Relaxed structures from a DFT study of Gd on Sb's site in Sb2S3 (Pnma)

They can include metastable forms and reference structures, such as a clean host or a free molecule. Learned potentials proposed many of the starting structures, and made any amorphous part.

A periodic cell (GdS36Sb23), relaxed in r2SCAN+rVV10:
60
Lattice="0 0 -11.2231 0 -11.4668 0 -11.522 0 0" pbc="T T T"
Gd -0.01 -10.625 -10.905
Sb -9.67 -7.007 -10.59
Sb -1.859 -7.009 -10.571
Sb -5.757 -6.896 -10.391
S -9.728 -1.389 -10.226
S -1.832 -1.402 -10.227
S -5.782 -1.448 -10.143
S -9.586 -9.21 -9.446
S -5.764 -9.163 -9.445
S -1.935 -9.212 -9.441
Sb -0.017 -2.569 -8.901
S -11.518 -6.267 -8.779
Sb -7.678 -2.486 -8.833
Sb -3.879 -2.491 -8.817
S -7.68 -6.222 -8.737
S -3.841 -6.237 -8.727
S -0.01 -0.522 -7.418
S -7.729 -0.441 -7.403
S -3.817 -0.441 -7.404
Sb -11.506 -8.211 -7.169
Sb -7.666 -8.207 -7.204
Sb -3.836 -8.225 -7.185
S -5.767 -3.32 -6.797
S -9.604 -3.397 -6.629
S -1.921 -3.396 -6.639
S -5.743 -7.164 -5.879
S -9.592 -7.129 -5.91
S -1.9 -7.133 -5.914
Sb -5.775 -1.099 -5.658
Sb -9.617 -1.125 -5.622
Sb -1.931 -1.13 -5.62
Sb -11.511 -4.523 -4.919
Sb -7.69 -4.541 -4.855
Sb -3.815 -4.546 -4.85
S -7.704 -10.034 -4.552
S -3.84 -10.031 -4.554
S -0.015 -10.074 -4.545
S -0.004 -2.263 -3.903
S -7.655 -2.246 -3.935
S -3.874 -2.246 -3.942
Sb -5.776 -8.948 -3.308
Sb -9.635 -9.023 -3.196
Sb -1.913 -9.021 -3.204
S -9.57 -5.177 -3.157
S -1.936 -5.18 -3.158
S -5.752 -5.161 -3.12
S -5.766 -10.983 -1.782
S -9.599 -11.038 -1.716
S -1.936 -11.035 -1.716
Sb -9.578 -3.163 -1.601
Sb -5.741 -3.162 -1.559
Sb -1.913 -3.167 -1.596
S -7.699 -8.081 -1.035
S -3.832 -8.08 -1.028
S -0.002 -8.122 -0.935
S -11.502 -4.296 -0.384
S -7.671 -4.262 -0.331
S -3.81 -4.267 -0.329
Sb -7.683 -10.329 -0.037
Sb -3.861 -10.333 -0.044

A periodic cell (GdS36Sb23, charge +2), relaxed in r2SCAN+rVV10 with forces of up to 0.10 eV/Å left:
60
Lattice="0 0 -11.2231 0 -11.4668 0 -11.522 0 0" pbc="T T T"
Sb -3.823 -10.186 -11.043
Gd -11.42 -10.835 -10.549
Sb -5.785 -6.917 -10.53
Sb -1.955 -6.947 -10.433
Sb -9.605 -6.951 -10.253
S -9.667 -1.543 -10.27
S -1.815 -1.47 -10.298
S -5.771 -1.471 -10.209
S -5.746 -9.143 -9.41
S -9.586 -9.219 -9.302
S -1.952 -9.193 -9.331
Sb -0.012 -2.663 -8.908
Sb -7.629 -2.548 -8.864
Sb -3.865 -2.512 -8.86
S -7.78 -6.262 -8.691
S -3.799 -6.232 -8.72
S -11.515 -6.264 -8.602
S -11.512 -0.53 -7.565
S -7.712 -0.47 -7.464
S -3.812 -0.443 -7.477
Sb -3.959 -8.299 -7.284
Sb -11.428 -8.309 -7.14
Sb -7.691 -8.295 -7.039
S -5.731 -3.326 -6.83
S -9.599 -3.398 -6.692
S -1.907 -3.401 -6.723
S -5.776 -7.106 -5.954
S -1.936 -7.195 -5.944
S -9.589 -7.191 -5.824
Sb -9.571 -1.14 -5.692
Sb -5.764 -1.103 -5.708
Sb -1.937 -1.149 -5.704
Sb -11.482 -4.494 -4.949
Sb -7.67 -4.525 -4.88
Sb -3.823 -4.511 -4.883
S -3.884 -10.063 -4.587
S -7.746 -9.99 -4.492
S -0.094 -10.04 -4.538
S -7.659 -2.21 -3.999
S -3.849 -2.201 -4.009
S -11.516 -2.248 -3.948
Sb -2.012 -8.619 -3.777
Sb -5.802 -8.942 -3.267
S -9.552 -5.18 -3.209
S -1.937 -5.167 -3.208
S -5.738 -5.14 -3.169
Sb -9.73 -9.031 -3.089
S -5.705 -10.953 -1.752
S -9.59 -11.079 -1.646
Sb -9.581 -3.191 -1.624
Sb -1.885 -3.197 -1.605
Sb -5.734 -3.172 -1.541
S -1.55 -10.341 -1.436
S -0.407 -8.65 -1.059
S -7.674 -8.077 -0.966
S -3.873 -7.946 -0.874
S -11.494 -4.375 -0.442
S -7.657 -4.312 -0.371
S -3.795 -4.31 -0.348
Sb -7.636 -10.399 -0.108

A periodic cell (GdS36Sb23, charge -2), relaxed in r2SCAN+rVV10:
60
Lattice="0 0 -11.2231 0 -11.4668 0 -11.522 0 0" pbc="T T T"
Gd -0.181 -10.508 -11.072
S -10.038 -1.092 -10.725
Sb -1.99 -6.955 -10.611
Sb -9.78 -6.94 -10.642
Sb -5.842 -6.885 -10.468
S -2.032 -1.3 -10.353
S -5.834 -1.479 -10.109
S -9.713 -9.188 -9.556
S -2.034 -9.177 -9.497
S -5.858 -9.128 -9.471
Sb -10.894 -2.704 -9.117
Sb -3.812 -2.462 -9.07
S -7.798 -6.221 -8.794
S -3.912 -6.216 -8.766
S -0.074 -6.247 -8.822
Sb -7.812 -2.927 -8.672
S -11.296 -0.656 -7.395
S -7.679 -0.699 -7.426
S -3.731 -0.52 -7.364
Sb -7.732 -8.201 -7.241
Sb -3.912 -8.217 -7.243
Sb -0.049 -8.207 -7.216
S -5.609 -3.514 -6.491
S -1.812 -3.539 -6.514
S -9.426 -3.533 -6.37
S -9.661 -7.089 -5.983
S -5.815 -7.105 -5.961
S -1.957 -7.106 -5.974
Sb -1.741 -1.233 -5.696
Sb -9.466 -1.164 -5.627
Sb -5.599 -1.223 -5.641
Sb -3.721 -4.53 -4.755
Sb -11.495 -4.585 -4.718
Sb -7.54 -4.582 -4.675
S -0.086 -9.953 -4.589
S -7.772 -9.934 -4.639
S -3.922 -9.946 -4.625
S -11.444 -2.285 -3.805
S -3.735 -2.234 -3.81
S -7.513 -2.303 -3.716
Sb -5.842 -8.895 -3.345
Sb -2.011 -8.897 -3.281
Sb -9.689 -8.837 -3.327
S -9.504 -5.222 -3
S -1.836 -5.158 -2.963
S -5.615 -5.17 -2.918
S -5.863 -10.951 -1.867
S -9.681 -10.853 -1.866
S -2.078 -10.954 -1.844
Sb -9.51 -3.085 -1.637
Sb -5.684 -3.076 -1.469
Sb -1.84 -3.04 -1.458
S -7.749 -8.009 -1.075
S -3.935 -8.037 -1.064
S -0.102 -7.988 -1.047
S -11.344 -4.237 -0.264
S -7.637 -4.153 -0.242
S -3.707 -4.22 -0.221
Sb -3.964 -10.361 -0.115
Sb -7.852 -10.293 -0.111

A periodic cell (GdS36Sb23, charge -1, atomic moments summing to 0.5 μB), relaxed in r2SCAN+rVV10 with forces of up to 0.11 eV/Å left:
60
Lattice="0 0 -11.2231 0 -11.4668 0 -11.522 0 0" pbc="T T T"
Gd -0.094 -10.569 -10.984
Sb -9.749 -6.952 -10.607
Sb -1.927 -6.978 -10.582
Sb -5.816 -6.864 -10.403
S -9.951 -1.238 -10.449
S -5.725 -1.407 -10.158
S -1.895 -1.386 -10.207
S -9.65 -9.193 -9.495
S -1.982 -9.183 -9.454
S -5.813 -9.144 -9.481
Sb -11.49 -2.53 -9.041
Sb -7.526 -2.61 -8.865
Sb -3.857 -2.478 -8.868
S -0.038 -6.254 -8.787
S -7.73 -6.211 -8.747
S -3.884 -6.228 -8.732
S -7.603 -0.552 -7.385
S -11.464 -0.537 -7.41
S -3.788 -0.469 -7.367
Sb -7.7 -8.205 -7.225
Sb -3.871 -8.228 -7.2
Sb -0.017 -8.225 -7.203
S -9.533 -3.45 -6.59
S -5.646 -3.409 -6.598
S -1.876 -3.437 -6.598
S -9.624 -7.123 -5.947
S -5.779 -7.138 -5.908
S -1.928 -7.134 -5.945
Sb -9.5 -1.159 -5.658
Sb -5.677 -1.152 -5.595
Sb -1.815 -1.166 -5.637
Sb -11.452 -4.537 -4.887
Sb -7.655 -4.54 -4.807
Sb -3.794 -4.544 -4.843
S -7.739 -9.986 -4.58
S -3.882 -9.99 -4.583
S -0.05 -10.028 -4.569
S -11.47 -2.267 -3.896
S -7.619 -2.253 -3.873
S -3.758 -2.286 -3.805
Sb -9.665 -8.928 -3.257
Sb -5.814 -8.905 -3.332
Sb -1.953 -8.985 -3.237
S -9.543 -5.174 -3.101
S -5.712 -5.178 -3.069
S -1.853 -5.201 -3.106
S -2.006 -11.013 -1.769
S -9.65 -10.94 -1.783
S -5.811 -10.949 -1.815
Sb -1.881 -3.171 -1.653
Sb -5.702 -3.149 -1.569
Sb -9.568 -3.121 -1.54
S -7.733 -8.04 -1.057
S -3.881 -8.042 -1.045
S -0.055 -8.044 -0.977
S -11.432 -4.292 -0.301
S -7.641 -4.22 -0.297
S -3.772 -4.233 -0.313
Sb -7.782 -10.293 -0.061
Sb -3.943 -10.307 -0.084

A periodic cell (GdS36Sb23), relaxed in r2SCAN+rVV10:
60
Lattice="0 0 -11.2231 0 -11.4668 0 -11.522 0 0" pbc="T T T"
Sb -5.758 -6.938 -10.495
Sb -9.664 -6.886 -10.314
Sb -1.843 -6.882 -10.313
S -9.599 -1.398 -10.203
S -5.783 -1.437 -10.168
S -1.969 -1.395 -10.207
S -5.764 -9.234 -9.588
S -9.633 -9.176 -9.37
S -1.893 -9.176 -9.373
Sb -0.021 -2.435 -8.962
Sb -7.707 -2.537 -8.907
Sb -3.847 -2.533 -8.911
S -7.641 -6.26 -8.683
S -3.884 -6.258 -8.688
S -0.001 -6.27 -8.63
S -7.694 -0.519 -7.38
S -3.85 -0.518 -7.381
S -0.009 -0.402 -7.374
Gd -11.519 -8.739 -7.263
Sb -7.62 -8.264 -7.112
Sb -3.897 -8.259 -7.117
S -9.624 -3.406 -6.64
S -5.765 -3.424 -6.635
S -1.901 -3.403 -6.638
S -9.533 -7.308 -5.928
S -1.973 -7.31 -5.932
S -5.753 -7.117 -5.817
Sb -5.775 -1.16 -5.65
Sb -9.574 -1.172 -5.586
Sb -1.97 -1.17 -5.591
Sb -11.515 -4.558 -4.905
Sb -7.679 -4.55 -4.884
Sb -3.828 -4.55 -4.876
S -0.005 -9.992 -4.66
S -7.67 -10.05 -4.523
S -3.89 -10.04 -4.518
S -7.689 -2.274 -3.894
S -3.842 -2.274 -3.89
S -0.005 -2.301 -3.885
Sb -9.59 -8.879 -3.353
Sb -1.966 -8.879 -3.359
Sb -5.788 -8.891 -3.249
S -9.602 -5.199 -3.133
S -5.755 -5.171 -3.129
S -1.91 -5.198 -3.132
S -5.771 -10.978 -1.77
S -9.643 -10.939 -1.844
S -1.893 -10.939 -1.839
Sb -9.584 -3.194 -1.595
Sb -5.748 -3.19 -1.556
Sb -1.912 -3.188 -1.597
S -7.725 -8.04 -1.034
S -3.809 -8.034 -1.047
S -0.003 -7.992 -0.978
S -11.506 -4.255 -0.306
S -7.662 -4.304 -0.323
S -3.823 -4.297 -0.32
Sb -7.665 -10.295 -0.066
Sb -3.87 -10.288 -0.066
Sb -0.009 -10.293 -0.139

A periodic cell (GdS36Sb23, charge +2), relaxed in r2SCAN+rVV10 with forces of up to 0.16 eV/Å left:
60
Lattice="0 0 -11.2231 0 -11.4668 0 -11.522 0 0" pbc="T T T"
Sb -9.469 -7.045 -10.451
Sb -5.776 -6.878 -10.467
Sb -1.957 -6.952 -10.348
S -9.596 -1.399 -10.201
S -5.789 -1.419 -10.179
S -1.955 -1.383 -10.209
S -5.709 -9.198 -9.537
S -9.65 -9.239 -9.373
S -1.894 -9.239 -9.398
Sb -0.023 -2.429 -8.95
Sb -7.698 -2.512 -8.879
Sb -3.844 -2.47 -8.877
S -3.918 -6.253 -8.751
S -7.624 -6.319 -8.711
S -0.628 -6.351 -8.008
Sb -3.89 -8.345 -7.366
S -7.695 -0.507 -7.354
S -3.856 -0.462 -7.351
Gd -11.427 -8.963 -7.258
S -0.005 -0.412 -7.347
Sb -7.593 -8.384 -7.136
S -9.618 -3.402 -6.624
S -5.758 -3.404 -6.624
S -1.912 -3.343 -6.617
S -1.691 -7.076 -6.388
S -9.506 -7.384 -5.972
S -5.702 -7.176 -5.94
Sb -5.786 -1.14 -5.63
Sb -9.566 -1.195 -5.532
Sb -1.975 -1.149 -5.529
Sb -11.51 -4.526 -4.867
Sb -7.689 -4.535 -4.884
Sb -3.844 -4.506 -4.875
S -7.615 -10.04 -4.591
S -0.011 -9.95 -4.603
S -3.805 -9.852 -4.553
S -7.693 -2.274 -3.873
S -3.839 -2.259 -3.854
S -0.007 -2.278 -3.848
Sb -9.579 -8.807 -3.504
Sb -5.745 -8.752 -3.483
Sb -1.9 -8.828 -3.069
S -9.606 -5.213 -3.131
S -5.753 -5.17 -3.144
S -1.908 -5.229 -3.135
S -9.565 -10.937 -1.893
S -1.903 -10.963 -1.833
S -5.787 -10.818 -1.801
Sb -1.899 -3.259 -1.548
Sb -9.605 -3.233 -1.548
Sb -5.755 -3.219 -1.527
S -11.511 -8.072 -1.047
S -3.725 -8.024 -0.979
S -7.812 -7.963 -0.886
S -7.672 -4.339 -0.285
S -3.83 -4.332 -0.29
Sb -11.482 -10.373 -0.172
Sb -7.701 -10.396 -0.166
S -11.503 -4.321 -0.243
Sb -3.912 -10.317 -0.003

A periodic cell (GdS36Sb23, charge -2), relaxed in r2SCAN+rVV10 with forces of up to 0.15 eV/Å left:
60
Lattice="0 0 -11.2231 0 -11.4668 0 -11.522 0 0" pbc="T T T"
Sb -7.668 -10.508 -11.17
Sb -3.898 -10.312 -11.18
Sb -5.846 -6.992 -10.478
S -5.916 -1.347 -10.389
Sb -9.655 -6.944 -10.317
S -9.555 -1.416 -10.334
S -1.913 -1.398 -10.293
Sb -1.906 -6.871 -10.208
S -5.763 -9.26 -9.5
Sb -3.413 -3.172 -9.424
Sb -0.483 -3.235 -9.389
S -9.659 -9.204 -9.307
S -1.903 -9.182 -9.288
Sb -7.709 -2.531 -9.237
S -7.662 -6.283 -8.649
S -3.896 -6.289 -8.617
S 0 -6.305 -8.592
S -7.684 -0.498 -7.457
S -3.849 -0.489 -7.422
S -0.018 -0.254 -7.387
Gd 0.001 -8.797 -7.151
Sb -7.627 -8.267 -7.032
Sb -3.902 -8.305 -7
S -9.641 -3.362 -6.614
S -5.759 -3.417 -6.563
S -1.889 -3.32 -6.547
S -9.542 -7.303 -5.882
S -1.969 -7.323 -5.868
S -5.762 -7.091 -5.777
Sb -9.627 -1.063 -5.773
Sb -5.726 -1.071 -5.838
Sb -1.987 -0.975 -5.793
Sb -11.47 -4.479 -4.94
Sb -7.682 -4.462 -4.862
Sb -3.882 -4.468 -4.923
S 0 -9.926 -4.507
S -7.675 -9.991 -4.438
S -3.919 -9.957 -4.43
S -11.514 -2.272 -3.81
S -3.828 -2.257 -3.791
S -7.696 -2.249 -3.777
Sb -9.588 -8.818 -3.224
Sb -1.983 -8.833 -3.242
S -1.909 -5.178 -3.17
Sb -5.833 -8.818 -3.14
S -9.614 -5.17 -3.1
S -5.751 -5.137 -3.11
Sb -1.916 -3.068 -1.921
S -9.638 -10.918 -1.776
S -1.913 -10.914 -1.77
S -5.77 -10.929 -1.724
Sb -9.542 -3.091 -1.622
Sb -5.822 -3.054 -1.645
S -3.825 -8.051 -0.951
S -7.723 -8.082 -0.922
S -0.005 -8.023 -0.912
S -7.658 -4.292 -0.352
S -3.802 -4.298 -0.446
S -0.019 -4.33 -0.423
Sb -0.009 -10.323 -0.033

A periodic cell (GdS36Sb23, charge +1, atomic moments summing to 0.7 μB), relaxed in r2SCAN+rVV10:
60
Lattice="0 0 -11.2231 0 -11.4668 0 -11.522 0 0" pbc="T T T"
Sb -5.792 -6.956 -10.466
Sb -9.682 -6.919 -10.298
Sb -1.888 -6.934 -10.283
S -9.584 -1.395 -10.211
S -5.763 -1.434 -10.18
S -1.949 -1.392 -10.215
S -5.772 -9.245 -9.562
S -9.645 -9.199 -9.365
S -1.91 -9.218 -9.366
Sb -0.002 -2.418 -8.951
Sb -7.692 -2.522 -8.904
Sb -3.83 -2.522 -8.915
S -7.669 -6.28 -8.678
S -3.88 -6.282 -8.671
S -0.026 -6.294 -8.62
S -7.676 -0.506 -7.383
S -3.829 -0.511 -7.383
S -11.518 -0.387 -7.374
Gd -0.015 -8.796 -7.257
Sb -7.638 -8.308 -7.091
Sb -3.901 -8.312 -7.09
S -9.605 -3.392 -6.65
S -5.748 -3.412 -6.646
S -1.879 -3.392 -6.643
S -9.567 -7.311 -5.95
S -1.975 -7.322 -5.941
S -5.768 -7.113 -5.849
Sb -5.759 -1.151 -5.659
Sb -9.558 -1.173 -5.578
Sb -1.962 -1.174 -5.578
Sb -11.492 -4.549 -4.912
Sb -7.655 -4.535 -4.896
Sb -3.804 -4.539 -4.89
S -0.001 -9.992 -4.64
S -7.671 -10.03 -4.531
S -3.895 -10.03 -4.509
S -11.503 -2.297 -3.881
S -7.669 -2.267 -3.894
S -3.821 -2.271 -3.891
Sb -9.597 -8.86 -3.369
Sb -5.784 -8.882 -3.254
Sb -1.959 -8.867 -3.344
S -9.577 -5.197 -3.15
S -1.888 -5.197 -3.151
S -5.732 -5.167 -3.15
S -5.795 -10.955 -1.766
S -9.635 -10.915 -1.843
S -1.909 -10.932 -1.841
Sb -9.564 -3.208 -1.604
Sb -5.723 -3.204 -1.559
Sb -1.881 -3.201 -1.601
S -7.742 -8.02 -0.997
S -3.815 -8.032 -1.022
S -0.026 -7.987 -0.98
S -11.479 -4.275 -0.315
S -7.636 -4.312 -0.332
S -3.791 -4.308 -0.331
Sb -0.029 -10.307 -0.149
Sb -7.698 -10.305 -0.045
Sb -3.903 -10.308 -0.043

A periodic cell (GdS36Sb23, charge -2), relaxed in r2SCAN+rVV10 with forces of up to 0.14 eV/Å left:
60
Lattice="0 0 -11.2231 0 -11.4668 0 -11.522 0 0" pbc="T T T"
Gd -11.517 -10.672 -10.917
Sb -9.678 -6.983 -10.56
Sb -1.823 -6.98 -10.537
Sb -5.743 -6.903 -10.325
S -5.751 -1.373 -10.282
S -9.754 -1.264 -10.328
S -1.782 -1.262 -10.28
S -9.584 -9.194 -9.433
S -5.756 -9.179 -9.387
S -1.914 -9.2 -9.424
Sb -7.216 -3.156 -9.328
Sb -4.31 -3.182 -9.296
Sb -11.515 -2.486 -9.162
S -11.506 -6.254 -8.736
S -7.681 -6.257 -8.681
S -3.818 -6.281 -8.665
S -7.683 -0.566 -7.384
S -3.898 -0.569 -7.353
S -11.509 -0.498 -7.41
Sb -7.66 -8.266 -7.128
Sb -3.825 -8.295 -7.11
Sb -11.495 -8.225 -7.14
S -9.627 -3.471 -6.475
S -1.876 -3.458 -6.514
S -5.802 -3.441 -6.42
S -5.73 -7.16 -5.868
S -9.584 -7.121 -5.889
S -1.884 -7.132 -5.897
Sb -9.546 -1.098 -5.791
Sb -2.045 -1.121 -5.753
Sb -5.8 -1.057 -5.739
Sb -7.727 -4.531 -4.824
Sb -3.827 -4.522 -4.837
Sb -0.014 -4.517 -4.799
S -0.013 -9.996 -4.502
S -7.697 -9.937 -4.519
S -3.837 -9.948 -4.517
S -3.815 -2.278 -3.797
S -7.711 -2.319 -3.713
S -0.002 -2.328 -3.638
Sb -9.63 -8.914 -3.189
Sb -5.773 -8.873 -3.247
Sb -1.911 -8.916 -3.197
S -5.733 -5.208 -3.075
S -9.592 -5.218 -2.991
S -1.96 -5.2 -3.005
S -5.755 -10.931 -1.771
Sb -5.756 -3.106 -1.771
S -9.576 -10.954 -1.745
S -1.94 -10.951 -1.739
Sb -9.662 -3.082 -1.695
Sb -1.87 -3.097 -1.634
S -7.678 -8.042 -0.988
S -3.83 -8.039 -0.978
S -11.514 -8.076 -0.899
S -7.591 -4.299 -0.36
S -3.888 -4.317 -0.323
S -0.013 -4.222 -0.284
Sb -7.701 -10.315 -0.017
Sb -3.814 -10.313 -0.019

A periodic cell (GdS36Sb23, charge +2), relaxed in HSE06:
60
Lattice="0 0 -11.2231 0 -11.4668 0 -11.522 0 0" pbc="T T T"
Sb -3.818 -10.178 -11.018
Gd -11.425 -10.839 -10.556
Sb -5.777 -6.939 -10.548
Sb -1.969 -6.962 -10.435
S -9.677 -1.548 -10.256
S -1.808 -1.484 -10.274
Sb -9.61 -6.971 -10.229
S -5.771 -1.484 -10.19
S -5.731 -9.125 -9.413
S -9.589 -9.226 -9.304
S -1.954 -9.187 -9.345
Sb -0.011 -2.641 -8.899
Sb -7.633 -2.517 -8.854
Sb -3.877 -2.493 -8.847
S -7.779 -6.29 -8.71
S -3.783 -6.254 -8.732
S -0.005 -6.285 -8.614
S -11.507 -0.544 -7.55
S -3.81 -0.453 -7.461
S -7.719 -0.477 -7.448
Sb -3.955 -8.277 -7.29
Sb -11.422 -8.288 -7.145
Sb -7.695 -8.274 -7.06
S -5.735 -3.302 -6.822
S -9.602 -3.388 -6.676
S -1.903 -3.385 -6.701
S -5.779 -7.11 -5.979
S -1.93 -7.219 -5.929
S -9.586 -7.195 -5.84
Sb -9.569 -1.152 -5.693
Sb -1.94 -1.153 -5.702
Sb -5.768 -1.11 -5.713
Sb -11.484 -4.479 -4.955
Sb -7.673 -4.519 -4.876
Sb -3.815 -4.504 -4.875
S -3.891 -10.056 -4.576
S -7.748 -9.967 -4.487
S -0.084 -10.026 -4.518
S -11.518 -2.259 -3.957
S -7.652 -2.222 -4.016
S -3.851 -2.21 -4.021
Sb -2.012 -8.641 -3.788
Sb -5.811 -8.962 -3.263
S -9.549 -5.156 -3.227
S -5.739 -5.118 -3.185
S -1.941 -5.149 -3.226
Sb -9.73 -9.043 -3.086
S -5.709 -10.93 -1.735
S -9.572 -11.054 -1.632
Sb -9.577 -3.207 -1.63
Sb -5.733 -3.192 -1.551
Sb -1.885 -3.217 -1.614
S -1.573 -10.34 -1.428
S -0.419 -8.655 -1.062
S -7.661 -8.082 -0.942
S -3.868 -7.967 -0.863
S -11.492 -4.364 -0.466
S -7.657 -4.308 -0.386
S -3.798 -4.303 -0.368
Sb -7.627 -10.393 -0.122

A periodic cell (GdS36Sb23), relaxed in HSE06:
60
Lattice="0 0 -11.2231 0 -11.4668 0 -11.522 0 0" pbc="T T T"
Gd -0.009 -10.622 -10.906
Sb -9.683 -7.029 -10.596
Sb -1.844 -7.03 -10.579
Sb -5.754 -6.897 -10.359
S -9.732 -1.396 -10.21
S -1.823 -1.407 -10.21
S -5.782 -1.466 -10.128
S -9.588 -9.205 -9.456
S -5.764 -9.157 -9.457
S -1.933 -9.205 -9.448
Sb -0.015 -2.543 -8.9
S -11.519 -6.285 -8.799
Sb -7.676 -2.469 -8.821
Sb -3.886 -2.474 -8.808
S -3.842 -6.255 -8.735
S -7.672 -6.238 -8.746
S -7.738 -0.461 -7.385
S -3.808 -0.461 -7.384
S -0.009 -0.544 -7.394
Sb -11.507 -8.186 -7.184
Sb -7.661 -8.179 -7.206
Sb -3.838 -8.199 -7.188
S -5.768 -3.304 -6.801
S -9.605 -3.391 -6.609
S -1.919 -3.39 -6.619
S -5.744 -7.17 -5.884
S -9.595 -7.13 -5.929
S -1.899 -7.135 -5.931
Sb -5.777 -1.12 -5.662
Sb -9.622 -1.14 -5.622
Sb -1.928 -1.145 -5.62
Sb -11.511 -4.512 -4.932
Sb -7.696 -4.536 -4.847
Sb -3.808 -4.543 -4.843
S -0.017 -10.069 -4.523
S -7.699 -10.025 -4.539
S -3.849 -10.024 -4.54
S -7.647 -2.257 -3.952
S -3.881 -2.259 -3.959
S -0.004 -2.282 -3.916
Sb -5.779 -8.969 -3.296
Sb -9.626 -9.047 -3.204
Sb -1.928 -9.045 -3.21
S -1.944 -5.152 -3.175
S -9.563 -5.15 -3.176
S -5.753 -5.145 -3.139
S -5.764 -10.955 -1.758
S -9.587 -11.022 -1.704
S -1.949 -11.02 -1.705
Sb -9.576 -3.176 -1.607
Sb -5.743 -3.187 -1.57
Sb -1.913 -3.178 -1.604
S -7.702 -8.088 -1.019
S -3.828 -8.085 -1.012
S -11.521 -8.113 -0.923
S -11.502 -4.286 -0.408
S -7.675 -4.257 -0.35
S -3.809 -4.259 -0.349
Sb -7.686 -10.315 -0.038
Sb -3.857 -10.317 -0.045

A periodic cell (GdS36Sb23, charge -1, net moment 1 μB), relaxed in HSE06:
60
Lattice="0 0 -11.2231 0 -11.4668 0 -11.522 0 0" pbc="T T T"
Gd -0.105 -10.558 -10.987
Sb -9.752 -6.982 -10.62
Sb -1.907 -6.994 -10.598
S -10.014 -1.231 -10.458
Sb -5.811 -6.869 -10.376
S -5.707 -1.408 -10.155
S -1.924 -1.385 -10.184
S -9.643 -9.186 -9.511
S -1.982 -9.167 -9.464
S -5.811 -9.138 -9.49
Sb 0 -2.485 -9.03
Sb -7.5 -2.592 -8.891
Sb -3.858 -2.455 -8.869
S -0.03 -6.275 -8.813
S -7.71 -6.228 -8.755
S -3.887 -6.243 -8.745
S -11.476 -0.552 -7.385
S -7.572 -0.598 -7.352
S -3.796 -0.506 -7.333
Sb -7.687 -8.177 -7.228
Sb -3.869 -8.198 -7.211
Sb -0.015 -8.194 -7.214
S -9.537 -3.442 -6.593
S -1.879 -3.426 -6.573
S -5.629 -3.415 -6.533
S -9.62 -7.124 -5.964
S -1.922 -7.133 -5.966
S -5.773 -7.151 -5.913
Sb -9.495 -1.183 -5.667
Sb -5.685 -1.169 -5.577
Sb -1.811 -1.179 -5.622
Sb -11.455 -4.523 -4.883
Sb -7.659 -4.534 -4.81
Sb -3.796 -4.526 -4.844
S -7.726 -9.977 -4.566
S -3.884 -9.975 -4.573
S -0.043 -10.023 -4.546
S -11.465 -2.277 -3.904
S -7.634 -2.268 -3.884
S -3.75 -2.306 -3.802
Sb -9.649 -8.959 -3.257
Sb -5.809 -8.923 -3.319
Sb -1.963 -9.008 -3.245
S -5.726 -5.161 -3.092
S -1.841 -5.188 -3.116
S -9.545 -5.145 -3.12
S -2.025 -10.999 -1.763
S -9.639 -10.934 -1.768
S -5.811 -10.92 -1.793
Sb -1.874 -3.201 -1.651
Sb -5.703 -3.176 -1.588
Sb -9.579 -3.143 -1.555
S -7.734 -8.052 -1.045
S -3.868 -8.046 -1.034
S -0.047 -8.027 -0.971
S -11.448 -4.277 -0.322
S -7.65 -4.211 -0.318
S -3.779 -4.234 -0.339
Sb -7.787 -10.279 -0.065
Sb -3.944 -10.289 -0.089

A periodic cell (GdS36Sb23, charge -2), relaxed in HSE06 with forces of up to 0.11 eV/Å left:
60
Lattice="0 0 -11.2231 0 -11.4668 0 -11.522 0 0" pbc="T T T"
Gd -0.212 -10.516 -11.075
S -10.074 -1.108 -10.76
Sb -9.809 -6.981 -10.703
Sb -1.985 -6.983 -10.645
Sb -5.858 -6.871 -10.412
S -2.055 -1.302 -10.344
S -5.846 -1.487 -10.088
S -9.711 -9.189 -9.603
S -2.036 -9.158 -9.509
S -5.86 -9.121 -9.501
Sb -10.825 -2.586 -9
Sb -3.827 -2.417 -9.044
S -0.061 -6.271 -8.866
S -7.768 -6.236 -8.797
S -3.934 -6.23 -8.774
Sb -7.833 -2.837 -8.57
S -11.246 -0.666 -7.37
S -7.657 -0.676 -7.354
Sb -7.719 -8.179 -7.259
Sb -3.909 -8.203 -7.27
Sb -0.04 -8.178 -7.257
S -3.73 -0.525 -7.332
S -5.607 -3.486 -6.464
S -1.814 -3.527 -6.522
S -9.398 -3.493 -6.358
S -9.653 -7.098 -6.018
S -5.808 -7.139 -5.964
S -1.948 -7.124 -6.013
Sb -1.738 -1.266 -5.676
Sb -9.426 -1.164 -5.571
Sb -5.534 -1.238 -5.571
Sb -3.738 -4.515 -4.781
Sb -7.54 -4.575 -4.665
Sb -0.013 -4.588 -4.705
S -0.079 -9.976 -4.592
S -7.766 -9.925 -4.614
S -3.924 -9.944 -4.622
S -11.449 -2.304 -3.839
S -3.719 -2.237 -3.845
S -7.509 -2.323 -3.713
Sb -9.685 -8.87 -3.334
Sb -5.843 -8.901 -3.339
Sb -2.014 -8.947 -3.313
S -9.512 -5.231 -3.042
S -1.846 -5.129 -2.998
S -5.603 -5.14 -2.943
S -5.858 -10.925 -1.861
S -9.701 -10.841 -1.853
S -2.082 -10.945 -1.845
Sb -9.529 -3.154 -1.636
Sb -5.693 -3.098 -1.453
Sb -1.812 -3.065 -1.393
S -7.768 -8.032 -1.09
S -3.914 -8.042 -1.071
S -0.112 -7.986 -1.027
S -11.384 -4.27 -0.3
S -7.648 -4.162 -0.272
S -3.708 -4.229 -0.238
Sb -7.883 -10.284 -0.121
Sb -3.988 -10.329 -0.143
